Simulation summary

When chalcopyrite silver gallium selenide is calculated with DFT-HSE06, the calculated minimum direct band gap is 1.44 eV and the calculated band gap with SOC is 1.38 eV. When it is measured, the band gap is 1.83 eV (direct) and the band gap is 1.7 eV (optical absorption edge).
We ran DFT-HSE06 on LaNb7O12 (P21/c) and found that its calculated minimum direct band gap is 1.21 eV.
When F8Ge2Hf (C2/m) is calculated with DFT-HSE06, the calculated minimum direct band gap is 6.21 eV.
We ran DFT-HSE06 on Ag2HgSnTe2S2 (C2) and found that its calculated minimum direct band gap is 0.65 eV and its calculated band gap with SOC is 0.55 eV.
We ran DFT-HSE06 on Ag2BeSnTe4 (I-4) and found that its calculated minimum direct band gap is 1.19 eV.
When KCdP (P4/nmm) is calculated with DFT-HSE06, the calculated minimum direct band gap is 1.29 eV and the calculated band gap with SOC is 1.25 eV.
When monocalcium aluminate (CaAl2O4) (P21/m) is calculated with DFT-HSE06, the calculated minimum direct band gap is 6.89 eV.
We ran DFT-HSE06 on brannerite-type zinc metavanadate (C2/m) and found that its calculated minimum direct band gap is 3.85 eV. In experiments on ZnV2O6 (C2/m), the smallest direct gap is 2.6 eV (powder, diffuse reflectance).
When 2H-tungsten disulfide (P63/mmc) is calculated with r2SCAN+rVV10, the calculated minimum direct band gap is 1.95 eV. Experiment gives it a smallest direct gap of 1.97 eV (roughly, as the A exciton's energy, at an unstated temperature, by spectroscopic ellipsometry, on exfoliated multilayer flakes).
We ran DFT-HSE06 on silver orthosilicate (Ag4SiO4) (P42/n) and found that its calculated minimum direct band gap is 2.41 eV.
When magnesium orthovanadate (Mg3V2O8) (Cmce) is calculated with DFT-HSE06, the calculated minimum direct band gap is 5.00 eV. In experiments on Mg3V2O8 (Cmce), the optical gap is 3.85 eV (fundamental absorption boundary, optical absorption).
We ran DFT-HSE06 on orthorhombic potassium thiocyanate and found that its calculated minimum direct band gap is 5.35 eV.
We ran DFT-HSE06 on Cd2Te3Zn (Cc) and found that its calculated minimum direct band gap is 1.70 eV and its calculated band gap with SOC is 1.40 eV.
When YAlO3 (Pnma) is calculated with DFT-HSE06, the calculated minimum direct band gap is 7.35 eV and the calculated band gap with SOC is 7.33 eV.
When DySe2Tl (R-3m) is calculated with DFT-HSE06 (remark: 4f levels left out), the calculated minimum direct band gap is 2.54 eV and the calculated band gap with SOC is 1.65 eV.
We ran DFT-HSE06 on grumiplucite (Bi2HgS4) and found that its calculated minimum direct band gap is 1.70 eV and its calculated band gap with SOC is 1.34 eV. Measurements on it find a band gap of 1.41 eV (powder, diffuse reflectance).
We ran DFT-HSE06 on NaO6SrWY (P21) and found that its calculated minimum direct band gap is 4.51 eV and its calculated band gap with SOC is 4.40 eV.
When Bi11CrF36 (C2) is calculated with r2SCAN0, the calculated minimum direct band gap is 6.73 eV, the crystallographic density D_x is 8.12 g/cm^3 and the E_compound − E_competing phases is 45 meV atom⁻¹.
When wurtzite-derived Zn2SbN3 (Cmc21) is calculated with r2SCAN+rVV10, the calculated minimum direct band gap is 0.63 eV. As measured, Zn2SbN3 (alloy, P63mc) has a band gap of 1.55 eV (film, 4.25 K, near-band-edge photoluminescence).
When KTiTaO5 (Pnma) is calculated with DFT-HSE06, the calculated minimum direct band gap is 4.83 eV.
We ran DFT-HSE06 on Ga2O6Sr3 (R-3m) and found that its calculated minimum direct band gap is 4.46 eV.
When AgPb4Rb3 (Pmmn) is calculated with DFT-HSE06, the calculated minimum direct band gap is 0.87 eV and the calculated band gap with SOC is 0.70 eV.
We ran DFT-HSE06 on Ca7O19W4 (C2/m) and found that its calculated minimum direct band gap is 4.16 eV and its calculated band gap with SOC is 4.08 eV.
We ran DFT-HSE06 on O6SnTa2 (Pnma) and found that its calculated minimum direct band gap is 3.10 eV.
We ran DFT-r2SCAN on barium metatantalate (BaTa2O6) (Imma) and found that its calculated minimum direct band gap is 3.45 eV. In experiments on BaTa2O6 (tetragonal, P4/mbm), the band gap is 3.8 eV.
When α-SnO (P4/nmm) is calculated with DFT-r2SCAN, the calculated minimum direct band gap is 2.36 eV. In experiments on it, the smallest direct gap is 2.5 eV.
We ran DFT-HSE06 on PtC2O4N3H8Cl2 (P-1) and found that its calculated minimum direct band gap is 4.25 eV and its calculated band gap with SOC is 4.23 eV.
When SrAl2O4 (P21) is calculated with DFT-HSE06, the calculated minimum direct band gap is 6.02 eV, the calculated band gap with SOC is 5.92 eV, the crystallographic density D_x is 3.55 g/cm^3 and the E_compound − E_competing phases is -11 meV atom⁻¹. When it is measured, the band gap is 6.5 eV and the optical gap is 6.5 eV (onset of fundamental absorption in VUV spectra).
We ran DFT-HSE06 on Ba3F2In2O5 (I4/mmm) and found that its calculated minimum direct band gap is 4.30 eV and its calculated band gap with SOC is 3.21 eV.
When GeSb4Se8 (F-43m) is calculated with DFT-HSE06, the calculated minimum direct band gap is 1.33 eV and the calculated band gap with SOC is 0.81 eV.
We ran DFT-r2SCAN on CaPbSnO3 (Pnma) (no spin) and found that its calculated minimum direct band gap is 2.27 eV.
We ran DFT-HSE06 on B2InO6Y (R-3) and found that its calculated minimum direct band gap is 6.29 eV.